DFT results

optB88-vdW predicts that a two-dimensional structure of Hf4SSe9Ti (space group Cm, monoclinic) (1 ML) has a CBM depth below vacuum of 5.42 eV.

MACE-MPA-0 (machine-learned potential) predicts that V2WB6 (space group P6/mmm) has a VRH shear modulus G of 232.2 GPa, an aggregate Young's modulus Y (VRH) of 560.4 GPa, an elastic stiffness constant C11 of 679.7 GPa, an elastic stiffness constant C12 of 146.0 GPa, an elastic stiffness constant C13 of 182.0 GPa and an elastic stiffness constant C33 of 502.9 GPa.

r2SCAN predicts that Pb4SSe5Sn (space group C2/m, monoclinic) has an E_form of -0.49 eV atom⁻¹.

LDA predicts that P substituting for As in a sheet of InAsS3 (1 in 4) has an E_vac − E_VBM of 5.99 eV.

vdW-DF2 predicts that a molybdenum dopant on an antimony site (Mo_Sb) (site 1 of 3) in SbTe (space group P-3m1, trigonal) (1 out of 18) has a cell spin magnetic moment of 2.984 μB and a highest spin moment of any atom of 2.067 μB.

MS-B86bl gives NaLiZnTe2 (space group P3m1) an average electron effective mass of 0.13 m_e.

PBEsol predicts that Cu2PdY4Zn (space group R-3m, rhombohedral) has an elastic stiffness constant C33 of 134.2 GPa, an elastic stiffness constant C44 of 35.86 GPa, a Poisson's ratio (Voigt–Reuss–Hill average) of 0.301, a polycrystalline longitudinal sound velocity of 4.445 km s⁻¹, a transverse elastic wave velocity in the polycrystal of 2.372 km s⁻¹ and a ΘD (elastic) of 287.4 K.

AM05 gives the (010) As2CsInMg surface (space group C2/m, monoclinic) (4.4 Å slab) a CBM depth below vacuum of 2.52 eV.

PBEsol+U predicts that the (100) surface of MgZn2S3 (space group Cmc21) (17.4 Å film) has a CBM depth below vacuum of 3.70 eV.

r2SCAN gives a nitrogen dopant on an oxygen site (N_O) (site 4 of 7) in Mg4O7Zn3 (space group Imm2, orthorhombic) (N doping level: 7.14%) a cell spin magnetic moment of 1 μB and a highest spin moment of any atom of 0.458 μB.

HSE06 predicts that a (10-10) film of Rb2O (about 14 Å thick, with Na for the outermost Rb) has a theoretical minimum direct band gap of 1.144 eV.

Experiment gives undoped ScNbO4 (monoclinic wolframite-type, P2/c) a band gap of 4.8 eV (powder, UV-vis diffuse reflectance). HSE06 predicts that Sn substituting for Nb in wolframite-type ScNbO4 (space group P2/c) (1 in 8) has a theoretical largest eigenvalue gap in the neighborhood of the Fermi level of 4.345 eV, a theoretical gap between the highest occupied and lowest unoccupied levels of 0.253 eV, a cell spin magnetic moment of 1 μB and a highest spin moment of any atom of 0.362 μB.

vdW-DF-cx predicts that BaMgY2O5 (space group Immm) has a theoretical VBM–CBM gap of 3.00 eV.

SCAN+rVV10 predicts that MnNiSe2O8 (space group P-3m1) (remark: not the ground state) has a highest spin moment of any atom of 4.598 μB.

PBEsol predicts that PrCo2B2 (space group I4/mmm) has a volume per atom of 11.9 Å³/atom.

PET-OMat-S (machine-learned potential) gives Ga2Ni8Sb (space group C2/m, monoclinic) a VRH shear modulus G of 53.98 GPa, an aggregate Young's modulus Y (VRH) of 146.0 GPa, a Poisson's ratio (Voigt–Reuss–Hill average) of 0.352, a polycrystalline longitudinal sound velocity of 5.100 km s⁻¹, a transverse elastic wave velocity in the polycrystal of 2.434 km s⁻¹ and a ΘD (elastic) of 354.9 K.